First-principles data

r²SCAN+rVV10 predicts that SeSiZr [Pnma] has a shear modulus of 80 GPa and a Young's modulus E of 194 GPa.
r²SCAN predicts that AlInMgO6Si [P21] has a formation enthalpy of -2.7 eV atom⁻¹.
HSE gives Ge3O8Zn2 [P4332] a calculated bandgap of 4.6 eV.
HSE gives GePtS [P213] a calculated E_g (direct) of 1.94 eV and a calculated E_g^SOC of 1.55 eV.
BEEF-vdW predicts that Nb2O5 [P42/m] has a calculated E_g (direct) of 2.68 eV. In experiments on Nb2O5 (orthorhombic T-phase, Pbam), the band gap is 3.42 eV (powder, UV-vis spectroscopy).
r²SCAN predicts that Be2Br4S3Se3Sn3 [P2/m] has a clamped-ion permittivity ε_∞ computed with the r2SCAN functional of 4.37.
r²SCAN gives Cr21KS36 [P-3m1] a percentage area of the main crystallographic form in the equilibrium habit of 78 %, a flatness of the equilibrium crystal shape of 7.94, an elongation of the Wulff polyhedron of 1 and a formation energy at a particle size of 5 nm of -0.878 eV atom⁻¹.
GGA-PBEsol predicts that the (001) surface of BaLaAlTiO6 [P4bm] (remark: may be polar) has a γ_surf of 1.2 J/m^2.
r²SCAN predicts that Cu2NaO12Ta4 [P-4m2] has a formation enthalpy of -2.6 eV atom⁻¹.
r²SCAN+rVV10 predicts that MgPd3SbTl [P3m1] has a bulk elastic modulus of 116 GPa.
r²SCAN+rVV10 gives a (100)-oriented surface of I2Mo2Te [Cmcm] an IP of 4.4 eV.
r²SCAN predicts that InTe-II has a volume per atom of 30 Å3/atom. When InTe (Fm-3m) is measured, the volume is 29.22 Å³/atom (diffraction).